Sn4HgPbS2Te4 (#8) | optB86b-vdW | calculated min. direct gap 0.527 eV
Cu2ZnSnS4 (I-42m) | r²SCANh+SOC | calculated min. direct gap 0.977 eV
WMo3Se4Te4 (#156), under +1.12% shear between [1-100] and [11-20] | HSE06+D3(BJ) | calculated min. direct gap 0.792 eV
Na2CdCl4 (Cmmm) | evGW0@r²SCAN | calculated min. direct gap 6.974 eV
Ga5AlSb6 (#156) | HSE | calculated min. direct gap 0.780 eV
half-Heusler TiPtGe, +3% biaxial strain parallel to (110), zero out-of-plane strain | r²SCAN | calculated min. direct gap 1.736 eV
MgCd3S4 (#215), -2.4% biaxial strain parallel to (001), zero out-of-plane strain | DD-PBE0 | calculated min. direct gap 3.102 eV
diindium trisulfide (In2S3) (#167) | GW (G0W0@LDA) | calculated min. direct gap 1.414 eV [measured: In2S3 (β, I41/amd): smallest direct gap 2.0 eV (300 K, optical)]
zinc monoxide (ZnO) (#156) | DD-r²SCANH | calculated min. direct gap 3.207 eV [measured: ZnO (P63mc): band gap 3.4 eV]
YInGa2N4 (#82) | DD-r²SCANH | calculated min. direct gap 2.913 eV
Sr2STe (#160), lattice fixed to that of Ba2STe | WC | calculated min. direct gap 1.575 eV
half-Heusler ZrRuTe, +2.4% uniaxial deformation along [111], cell otherwise fixed | revTPSS | calculated min. direct gap 1.029 eV
CdGaSbTe (R3m) | B3PW91 | calculated min. direct gap 0.868 eV
Cs3K2AgSb2 (R-3m), -4.5% biaxial strain in the (0001) plane, other dimensions held | HSE | calculated min. direct gap 2.210 eV | strain energy 23.20 meV atom⁻¹ | average in-plane stress (σxx + σyy)/2 (tensile > 0) -2.182 GPa
Mg3CdO2S2 (#5), lattice fixed to that of Mg3ZnO2S2 | GGA-PBEsol | calculated min. direct gap 1.955 eV
Rb2H2Te (#15), ε_biax = +1.6% in the (100) plane | HSE | calculated min. direct gap 3.933 eV
sodium trichlorostannate (NaSnCl3) (#36), lattice fixed to that of NaSnBr3 | DFT-LDA | calculated min. direct gap 2.592 eV
InGa3P3Sb (R3m), +0.5% biaxial strain in the (0001) plane | r²SCANh | calculated min. direct gap 0.466 eV
CsKIn2O2 (#8), under +2.4% shear between [001] and [010] | HSE | calculated min. direct gap 1.935 eV | strain energy 0.793 meV atom⁻¹ | shearing stress (τ) 0.374 GPa
indium orthophosphate (InPO4) (#20) | HSE12s | calculated min. direct gap 5.551 eV
KCuAl2Se4 (#82) | LAK | calculated min. direct gap 1.746 eV
Pt2SSe (#115), -3% uniaxial deformation along [110], cell otherwise fixed | HSE | calculated min. direct gap 1.529 eV | strain energy 7.880 meV atom⁻¹ | tension-positive uniaxial stress -4.186 GPa
Ba4MgTe5 (#166) | HSE | calculated min. direct gap 2.544 eV
ScSeF (C2/m), on the lattice of InSeF | HSE06+D3(BJ) | calculated min. direct gap 3.501 eV